Compound	Space group	System	Theory	Remark	Result	measured
NiIrCo	P3m1	+4.5% shear strain between [0001] and [11-20]	PET-OMat-S (machine-learned potential)	-	strain energy per atom 7.704 meV atom⁻¹; shear stress 4.402 GPa	-
monoclinic Li₃Mn₃SbO₈	C2/m	under biaxial strain of +2.4% in the (001) plane	PBEsol	-	largest O–ligand distance in the first coordination shell 2.446 angstrom; out-of-plane strain ε⊥ for the (001) orientation -1.176 %	-
RuCo2NiSi8	P2/m	-	GFN1-xTB (tight binding)	-	atomic volume 15 Å^3/atom	-
orthorhombic Ba₂In₂O₅	-	-	PBE	-	atomic volume 18 Å^3/atom	volume 16.97 Å³/atom (diffraction)
monoclinic ordered Ge₁.₅Si₁.₅N₄	Pm	under uniaxial strain of -0.5% in the [001] direction	PBEsol+D3(BJ)	-	average electron effective mass 0.37 m_0	-
monoclinic CdSn₅S₆	Pm	under biaxial strain of -1.5% in the (010) plane	LDA	-	hole conductivity effective mass (directional harmonic mean) 0.285 m_0	-
rhombohedral Ba₃WO₆	R-3	-	HSE03	-	calculated VBM–CBM gap 4.1 eV	-
rhombohedral Li₃Ga₂	R-3m	lattice parameters set to Li₃Al₂ values	SCAN	-	electronic density of states near the Fermi level (within about 0.2 eV) 0.190 states/eV per atom	-
high-temperature tetragonal NbPO₅	-	under biaxial strain of -3% in the (001) plane	PBE	without LO-TO splitting	highest-frequency Γ mode without LO–TO splitting 1193 cm⁻¹	-
HfTiN2	P4/mmm	-	PBE	without LO-TO splitting	highest-frequency Γ mode without LO–TO splitting 540 cm⁻¹	-
orthorhombic Co₅Cu₃	Fmm2	-	LDA	-	net magnetic moment μ 1.0 μB/atom	-
tetragonal MnCuGa₂	P4/mmm	-	PET-OMat-S (machine-learned potential)	-	ΔEf -0.1 eV atom⁻¹	-
tetragonal LiScO₂	P4₁2₁2	lattice parameters set to LiAlO₂ values	RPBE	-	calculated Eg (direct) 4.598 eV	-
cubic ordered CdTe₀.₇₅Se₀.₂₅	P-43m	+3.6% shear, axes [001] and [110]	LDA	-	hole conductivity effective mass (directional harmonic mean) 0.117 m_0	-
hexagonal MoRu₉	P-6m2	under biaxial strain of -1.5% in the (0001) plane	GFN1-xTB (tight binding)	-	atomic volume 14 Å^3/atom	-
B2 CoFe	Pm-3m	under biaxial strain of -1% in the (001) plane	EAM (force field)	-	strain energy per atom 0.918 meV atom⁻¹; mean biaxial stress (tension positive) -1.274 GPa	-